DFT results

formula, symmetry, case, observed, method, remark, result
TiZnPb2, P4/mmm, -, -, PBEsol, -, average DOS within approximately ±0.2 eV of the Fermi level 0.667 states/eV per atom; arithmetic mean of the Voigt and Reuss shear moduli 19.99 GPa; E_VRH 54.95 GPa; C11 107.5 GPa; C12 44.66 GPa; C13 59.25 GPa
intermetallic Fe₂Pd₈Pt, "C2/m, No. 12", -, -, PBEsol, -, magnetization M 0.83 μ_B/atom
TaNbAu6Zn4, P4/mmm, -, -, r²SCAN, -, volume 16.3 Å^3/atom
Mg2Be2S3Te, Pmmm, -, -, PBEsol, -, average DOS within approximately ±0.2 eV of the Fermi level 0.094 states/eV per atom
cubic BaTiO₃, "Pm-3m, No. 221", -, "BaTiO3 (P4mm): formation enthalpy -1660 kJ/mol, or -3.441 eV/atom (298 K, Barin's thermochemical tables)", PBEsol, -, ΔH_f -3.18 eV/atom
intermetallic Ca₂Rh₃Zn, "R-3m, No. 166", -, -, PET-MAD-S 1.6 (machine-learned potential), -, arithmetic mean of the Voigt and Reuss shear moduli 48.39 GPa; E_VRH 127.8 GPa; C11 193.9 GPa; C12 88.60 GPa; C13 73.92 GPa; C33 205.3 GPa
CdSiAs₂, "Cm, No. 8", -, "CdSiAs2 (chalcopyrite, I-42d): density 5.117 g/cm³ (X-ray)", PBEsol, -, mass per unit volume 4.912 g/cm³; mean distance to the closest neighbouring atom 2.407 Å
intermetallic ScCuGa₂, "Cmcm, No. 63", -, -, LDA, doubtful: it includes the strain energy of another functional's geometry, ΔH_f -0.53 eV/atom
A15 V₃Sn, "Pm-3n, No. 223", under biaxial strain of -1.5% in the (111) plane, -, HSE06, -, average DOS within approximately ±0.2 eV of the Fermi level 0.828 states/eV per atom; strain-induced change in total energy 1.514 meV/atom; mean biaxial stress (tension positive) -1.749 GPa
2H-GaAs, -, under biaxial strain of +1.5% in the (11-20) plane, -, HSE06, -, relative change in the (11-20) interplanar spacing -0.698 %
intermetallic Pt₇Co, "I4/mmm, No. 139", -, -, LDA, not the ground state, average DOS within approximately ±0.4 eV of the Fermi level 1.499 states/eV per atom; maximum local spin moment 1.987 μB
Ga₃SbAs₄, "P3m1, No. 156", -, -, MACE-MPA-0 (machine-learned potential), without LO-TO splitting, top zone-centre optical mode 244 1/cm
KNaZnO2, C2/m, -, KNaZnO2 (P21/c): volume 15.13 Å³/atom (diffraction), PBEsol, -, volume 15.1 Å^3/atom
ZrRhCuIn, F-43m, -, -, WC, -, average DOS within approximately ±0.2 eV of the Fermi level 0.722 states/eV per atom; ⟨v_F⟩ 3.562 10⁵ m/s
intermetallic FeAg₂, "Pnma, No. 62", -, -, OFR2, -, average DOS within approximately ±0.4 eV of the Fermi level 0.552 states/eV per atom; spin polarisation near the Fermi level -50.97 %; maximum local spin moment 2.759 μB
Al4As3Sb, I-42m, -, -, MACE-MPA-0+D3(BJ) (machine-learned potential), -, aggregate compressional wave velocity V_P 5.591 km/s; aggregate shear-wave velocity V_S 2.862 km/s; Θ_D (elastic) 331.1 K
CaIn2Te4, I422, -, -, HSE06, -, volume 34.2 Å^3/atom
MnNi5Cu6, Immm, at 9 GPa, -, SOGGA11, -, magnetization M 0.38 μ_B/atom
intermetallic BaSrIrZn₆, "P3m1, No. 156", -, -, r²SCAN, -, lowest ω_opt(Γ) (< 0 if imaginary) 43.80 1/cm
calcium cobalt phosphide (CaCo₂P₂), "I4/mmm, No. 139", -, -, r²SCAN, -, magnetization M 0.28 μ_B/atom
Ta₂MoSe₄Te₂, "P3m1, No. 156", under biaxial strain of +4.5% in the (0001) plane, -, LDA, -, average DOS within approximately ±0.2 eV of the Fermi level 0.671 states/eV per atom
lithium tantalum oxide (Li₇TaO₆), "R3, No. 146", -, -, PBE0, -, calculated band gap 6.82 eV
C₄H₅N₃O₂, "P1, No. 1", at a pressure of 1.5 GPa, -, HSE06+D3(BJ), -, calculated min. direct gap 3.365 eV
lead titanium tin oxide (Pb₂TiSnO₆), "P4/mmm, No. 123", -, -, MACE-MPA-0 (machine-learned potential), -, volume 13.2 Å^3/atom
intermetallic RhIn₂, "Fddd, No. 70", -, -, PET-MAD-S 1.6 (machine-learned potential), -, bulk modulus 94 GPa
SrNiTeO₆, "P312, No. 149", -, -, DD-RSH-CAM, -, calculated min. direct gap 4.455 eV
Mo₄HfSiN₂, "P-6m2, No. 187", -, -, SevenNet-0 (machine-learned potential), -, arithmetic mean of the Voigt and Reuss shear moduli 41.00 GPa; E_VRH 112.5 GPa; C11 197.5 GPa; C12 80.46 GPa; C13 154.3 GPa; C33 230.2 GPa
titanium selenide (Ti₃Se₄), "P6₃/m, No. 176", -, -, PET-OMat-S (machine-learned potential), -, ΔH_f -1.21 eV/atom
Na₂SrMnP₂O₈, "P-3m1, No. 164", lattice parameters set to Na₂BaMnP₂O₈ values, -, PBEsol, -, magnetization M 0.36 μ_B/atom
intermetallic AgInSn, "C2/m, No. 12", +1% uniaxial deformation along [001], -, r²SCAN, -, volume 24.8 Å^3/atom
intermetallic V₂Fe, "I4/mmm, No. 139", lattice parameters set to V₂Ru values, -, r²SCAN, doubtful, average DOS within approximately ±0.2 eV of the Fermi level 0.602 states/eV per atom; ⟨v_F⟩ 3.871 10⁵ m/s; spin polarisation near the Fermi level 17.99 %; arithmetic mean of the Voigt and Reuss shear moduli 92.32 GPa; E_VRH 225.3 GPa; C11 279.9 GPa
Si2Ge3, R3m, -, "Si0.4Ge0.6 (alloy, amorphous): optical gap 1.53 eV (film, hydrogenated (about 10 at.% H), E04 gap (absorption 10^4 cm-1), photothermal deflection spectroscopy)", vdW-DF-C09, -, calculated band gap 0.54 eV